compound, symmetry, system, experiment, theory, remark, result
Sc3Al2BN6, P3m1, -, -, GLLB-SC, -, calculated band gap 4.6 eV
Nb2YLaO8, #5, -, -, DFT (LDA), -, calculated smallest direct gap 3.691 eV
AlIrRuTi, #99, -, -, optB88-vdW, -, volume 14 Å³ per atom
Fe2Co3Pt3, P-4m2, -, -, MACE-MPA-0 (machine-learned potential), -, volume 13 Å³ per atom
Fe4Hf3Ho6P, #194, -, -, DFT-PBE, -, lattice constant a 8.658 Å; lattice constant c 8.983 Å
Al3GaCuMgO8, #160, -, -, DFT-PBE, -, net moment 0.1 μB per atom
CdLaLiP2, #47, at p = 2.5 GPa, -, DFT-PBEsol, -, longest distance from Cd to its first shell of neighbours 2.824 Å; change in volume -3.227 %
Cr2NaK3O8, #164, at p = 1.5 GPa, Cr2NaK3O8 (P-3m1) at ambient pressure: volume = 15.97 Å³/atom (diffraction), PET-OMAD-S (machine-learned potential), -, volume 15 Å³ per atom
rock-salt tin arsenide, -, -, -, optB86b-vdW, -, volume 24 Å³ per atom
ZrBr (zirconium monobromide), #166, +1.6% (0001) biaxial strain, -, r²SCAN+rVV10, -, mean Fermi velocity 1.655 10⁵ m/s
hexagonal tungsten mononitride, #187, -, "formation enthalpy = -24.5 kJ/mol (δ, WC-type, 298 K)", SCAN, doubtful: it includes the strain energy of another functional's geometry, energy of formation 0.0 eV per atom
Sr2TiVO6, P4/mmm, +2.25% shear strain between [100] and [001], -, DFT-PBEsol, -, net moment 0.1 μB per atom
Ca2AgInO4, P4/mmm, -, -, SevenNet-0 (machine-learned potential), -, energy of formation -1.7 eV per atom
InAg7AuSb, #6, -, -, DFT-PBEsol, -, volume 19 Å³ per atom
Sn2ZnMgO6, #146, -, -, DFT-PBE, doubtful: it includes the strain energy of another functional's geometry, energy of formation -1.8 eV per atom
Al2Cu4AgNi, #160, +0.8% strain applied along the [11-20] axis, -, DFT-PBEsol, -, volume 13 Å³ per atom
Ga3Lu, #221, -, volume = 18.11 Å³/atom (diffraction), DFT-PBEsol, -, volume 18 Å³ per atom
Al4PtCo2Ru, #65, -, -, revPBE, -, density of states within about 0.2 eV of the Fermi level 0.363 states/eV per atom
NbTaLi2O6, #25, -, -, BLYP, doubtful, mean electron mass 0.48 electron masses
VWN2, P-6m2, -, -, SevenNet-0 (machine-learned potential), -, volume 10 Å³ per atom
Mg17CoAl11, Cm, -, -, DFT-PBE, -, volume 20 Å³ per atom
MnReS4, P-1, -, -, PBE+D3(BJ), -, lattice constant a 6.174 Å; lattice constant b 6.216 Å; lattice constant c 6.332 Å; density 6.075 g/cm³; mean distance to the nearest neighbour 2.284 Å; shortest distance from S to its first shell of neighbours 2.233 Å
HfTiCN, #160, -, -, PET-OMat-S (machine-learned potential), -, volume 11 Å³ per atom
VInSe4, #31, -0.8% (001) biaxial strain, -, PBE+D3(BJ), -, "energy relative to the unstrained cell 1.047 meV/atom; mean in-plane stress, positive in tension -0.841 GPa"
AlRu3W3Si2, #189, at p = 4 GPa, -, DFT-PBE, -, density of states at the Fermi level 0.739 states/eV per atom
Ga3PAs2, #9, +0.75% (010) biaxial strain, -, PBE0@PBE, -, calculated smallest direct gap 2.214 eV
TaHf2C3, #164, -, -, DFT-PBEsol, -, "density of states within about 0.2 eV of the Fermi level 0.231 states/eV per atom; Drude plasma energy (mean over directions) 5.164 eV; Drude plasma energy (in the basal plane) 5.182 eV; Drude plasma energy (along c) 5.128 eV; resistivity times mean free path, ρλ (mean over directions) 13.49 10⁻¹⁶ Ω m²; resistivity times mean free path, ρλ (in the basal plane) 13.37 10⁻¹⁶ Ω m²"
ordered W0.5Mo0.5S2, -, "2D sheet, biaxial strain ε∥ = -1.5%", -, HSEsol, -, calculated band gap 2.4 eV
Pt4TiTe6Se4, #156, "(0001)-plane biaxial strain: +2.4%, cell clamped out of plane", -, DFT (LDA), doubtful, density of states within about 0.4 eV of the Fermi level 0.406 states/eV per atom
ZrPbO2Se, #123, at p = 20 GPa, -, DFT (LDA), -, calculated smallest direct gap 0.666 eV
Be2CaAs2, #164, +2% strain applied along the [0001] axis, unstrained Be2CaAs2 (P-3m1): a = 3.876 Å (Guinier powder X-ray diffraction), DFT-r2SCAN, -, lattice constant a 3.866 Å; lattice constant c 6.935 Å; density 3.847 g/cm³; mean distance to the nearest neighbour 2.456 Å; shortest distance from Ca to its first shell of neighbours 2.969 Å; longest distance from Ca to its first shell of neighbours 2.969 Å
TiHf2S6, -, 2D sheet, -, DFT-PBEsol, -, electron affinity 5.6 eV